When tetragonal Na6Zn3Si3Se8S4 (#121) is calculated with r2SCAN+rVV10, the volume is 21 Å³ per atom. When NiGa2O4 (P4122) is calculated with r2SCAN meta-GGA, the volume is 10 Å³ per atom. When InTi2(PO4)3 (R-3c) is calculated with HSE06 hybrid DFT, the volume is 13 Å³ per atom. When tetragonal ThNiBN (#129) is calculated with r2SCAN+rVV10, the volume is 13 Å³ per atom. We ran r2SCAN meta-GGA on orthorhombic YNi (#63) and found that its volume is 20 Å³ per atom. In experiments on YNi (Pnma), the volume is 20.34 Å³/atom (diffraction). We ran r2SCAN meta-GGA on Os3Ge4As3 (Im-3m) and found that its volume is 17 Å³ per atom. When hexagonal TiNb3Se6 (#182) is calculated with r2SCAN+rVV10, the volume is 20 Å³ per atom. When triclinic Ca20Si8O33(CO3)3 (#1) is calculated with r2SCAN meta-GGA, the volume is 13 Å³ per atom. We ran r2SCAN+rVV10 on monoclinic Ag2HgSnTe3S (#8) and found that its volume is 31 Å³ per atom. We ran PBE0 on monoclinic GdAl23Si6O48 (#6) and found that its volume is 10 Å³ per atom. We ran r2SCAN meta-GGA on tetragonal EuIr4B4 (#86) and found that its volume is 13 Å³ per atom. When it is measured, the volume is 12.84 Å³/atom (diffraction). We ran r2SCAN meta-GGA on trigonal Ca10(O2)(PO4)6 (#147) and found that its volume is 12 Å³ per atom.